At the LDA level, hexagonal WC in P-6m2 (-2.4% uniaxial strain along [1-100]) shows a volume of 10 Å³/atom. When unstrained WC (P-6m2) is measured, the volume is 10.32 Å³/atom (diffraction).

At the PBEsol level, NbVZr2Ti4As4 in Amm2 shows a volume of 16 Å³/atom.

At the r²SCAN level, GaCoRhTi in F4̄3m (remark: not the ground state) shows a volume of 13 Å³/atom.

At the r²SCAN level, Be₂Ag₃F₇ in I4/mmm (at 16 GPa) shows a volume of 9 Å³/atom.